Calculated properties

Formula	Symmetry	Case	Functional	Remark	Theoretical energy band gap [eV]	measured
Mg3TiRh4	R-3m	-	LDA	-	0.0	-
Ca6Sc2N2BiSb3	#5	-	GAM	-	0.0	-
Ti4SnN2O	#187	-	HISS	-	0.0	-
lanthanum dititanate	-	(110)-oriented slab, thickness: approx. 12 Å, indexing: ordered cell, substitution: S for outermost O	HSE06	-	4.4	-
Sc2InS	R-3m	-	HISS	-	0.0	-
lanthanum orthoantimonate	#88	(001) surface, 5.8-Å-thick slab	HSE06	-	4.7	-
trinickel boride	#82	-	LDA	-	0.0	Ni3B (Pnma): band gap 0 eV (a metal, no gap)
WMoS4	Cmm2	sheet, 2 layers	HSEsol	-	1.8	WMoS4 (alloy, P63/mmc): optical gap 1.87 eV (1 layer, reflectance contrast at room temperature)
Cu4ZnCdGe2Te8	#5	-	SCAN0	-	1.1	-
YTaN2O	#26	(010) surface, 10.9-Å-thick slab	r2SCAN	-	2.3	bulk YTaN2O (alloy, Pnma): band gap 2.1 eV (diffuse reflectance)
Heusler HfPd2Sn	-	(110) surface, 9.2-Å-thick slab	r2SCAN	-	0.0	-
Ba2TiMnSe6	#164	(10-10) surface, 6.0-Å-thick slab	HSE06	not the ground state	0.0	-
In2Te3	R-3c	(10-11) surface, 9.2 Å film	HSE06	-	1.0	bulk In2Te3 (β, F-43m): band gap 1.02 eV (300 K, indirect, optical)
NiCuZnAl	P4mm	(110) surface, 8.2 Å film	LDA	-	0.0	-
CaAgCuSi2	-	(100)-oriented slab, approximately 8 Å thick, with Zn on the outermost Ag sites	HSE06	-	0.0	-
Zn2HfO4	Pbam	(010) surface, 9.6 Å film	HSE06	-	4.5	-
BaCa4Zn	#123	(110) surface, 5.4-Å-thick slab	HSE06	-	0.0	-
Sc4GaAlN2	#187	(11-20) surface, 4.8-Å-thick slab	HISS	-	0.0	-
CoCuO3	#148	-	PBEsol+DMFT	-	0.0	-
RhCo4	#166	(10-11) surface, 6.6-Å-thick slab	r2SCAN	-	0.0	-
ordered CdS0.8Se0.2	#166	-	r2SCAN	-	0.3	-
InSn	#187	-	rVV10	-	0.0	InSn (phase not stated): band gap 0 eV (a metal, no gap)
RhPt2Cu4Ni	#139	-	HSE06	-	0.0	-
Sr2TaO4	I4/mmm	-	HSE06	-	0.0	-
NaHgPS4	#82	(100) surface, 6.3-Å-thick slab	HISS	-	3.8	-
ScPtSn	-	(10-10)-oriented slab, around 8 Å in thickness	HSE06	-	0.0	-
BiMnSe3	#11	(010) surface, 5.5-Å-thick slab	r2SCAN	-	0.0	-
AuZn4Ga	#123	(110) surface, 7.3-Å-thick slab	HISS	-	0.0	-
Mg2NbPd3	#123	(101) surface, 14.1-Å-thick slab	r2SCAN	-	0.0	-
Li6AsPS2Se6	#8	-	CAM-B3LYP	-	5.5	-
boron nitride	#187	-	GW (G₀W₀@r2SCAN)	-	6.3	optical gap 6.04 eV (deep-UV cryogenic micro-photoluminescence of the exciton)
Sn5Te6	#12	(110) surface, 6.2-Å-thick slab	HSEsol	-	0.0	-